Al<sub>4</sub>SiGe<sub>3</sub>P<sub>4</sub> in Cm (+2% biaxial strain in the (001) plane) was studied in MACE-MPA-0+D3(BJ) (machine-learned potential), where its strain energy equals 8.513 meV atom⁻¹ and its mean in-plane stress σ<sub>∥</sub> (positive = tensile) equals 3.200 GPa.

TaNbW<sub>8</sub>Mo<sub>2</sub> in P-1 was studied in BEEF-vdW, where its near-Fermi-level density of states (DOS, window half-width ≈ 0.4 eV) equals 0.424 states/eV per atom and its formation energy referenced to the C2/m phases of NbW<sub>4</sub>Mo and TaW<sub>4</sub>Mo equals 0.027 meV atom⁻¹.

CdSnGeZnO4 in Pm was studied in DD-r2SCANH, where its calculated direct band gap equals 2.130 eV.

Ru<sub>2</sub>NiAl<sub>3</sub> in P-3m1 (at 2.5 GPa) was studied in PBEsol, where its lowest optical-branch frequency at the BZ center (negative for an imaginary mode) equals 190.4 cm-1.

SnGe in P-3m1 was studied in r²SCAN, where its cell parameter a equals 4.311 Å, its c lattice constant equals 7.210 Å, its ρ<sub>calc</sub> equals 5.476 g/cc, its average nearest-neighbor distance equals 2.626 Å, its shortest bond length from Sn to its first coordination sphere equals 2.659 Å and its longest Sn–neighbour distance in the first coordination sphere equals 2.749 Å.

Mg4Se3Te in R3m was studied in r²SCAN, where its cell volume per atom equals 28.0 A^3/atom.

Within r2SCAN+SOC, Sc<sub>6</sub>Cu<sub>4</sub>AlIn in I4/mmm is found to have a formation energy of -0.37 eV atom⁻¹.

Mg<sub>2</sub>Al<sub>3</sub>InO<sub>8</sub> in Cm was studied in HSE06, where its calculated direct band gap equals 5.294 eV.

As measured, TiSeTe (CdI2 type, P-3m1) has a density of 5.79 g/cm³ (X-ray diffraction). Within rVV10, TiSeTe in P-3m1 is found to have a cell parameter a of 3.694 Å, a c lattice constant of 12.71 Å, a ρ<sub>calc</sub> of 5.625 g/cc and an average nearest-neighbor distance of 2.695 Å.

Sc<sub>2</sub>HfZnN in P4/mmm was studied in PBEsol, where its cell volume per atom equals 16.3 A^3/atom.

Mg<sub>6</sub>GaAl in Amm2 was studied in PET-OMAD-S (machine-learned potential), where its cell volume per atom equals 20.5 A^3/atom.

ScMnPb in P6<sub>3</sub>/mmc was studied in MACE-MPA-0 (machine-learned potential) (remark: without LO-TO splitting), where its highest-frequency Γ mode without LO–TO splitting equals 196 cm-1.

Measurements on unstrained CV2 (Pbcn) find a volume of 10.99 Å³/atom (diffraction). CV<sub>2</sub> in P-3m1 (+3% uniaxial strain along [0001]) was studied in SCAN, where its cell volume per atom equals 10.9 A^3/atom.

Within HSE06, AgBiF<sub>4</sub> in I4<sub>1</sub>/amd (remark: without LO-TO splitting) is found to have a highest-frequency Γ mode without LO–TO splitting of 418 cm-1.

La<sub>2</sub>Ti<sub>4</sub>Pd<sub>3</sub>Rh in Amm2 was studied in PET-MAD-S 1.6 (machine-learned potential) (remark: doubtful: it relaxed to a cell whose proportions differ from the given one's by over 8%), where its bulk modulus B equals 93 GPa.

Within r²SCAN, TlO<sub>3</sub>Cl in R3m is found to have a lowest optical-branch frequency at the BZ center (negative for an imaginary mode) of 58.31 cm-1.